[PBE+D3] monoclinic HfO2: a = 5.127 angstrom, unit cell dimension b = 5.202 angstrom, lattice parameter c = 5.306 angstrom, crystallographic angle β = 99.51 °; vs measured: a = 5.117, b = 5.175, c = 5.291 Å (on the paper's own axes)
[DFT (r2SCAN)] trippkeite CuAs2O4: elastic constant C33 = 162 GPa, elastic constant C66 = 24.4 GPa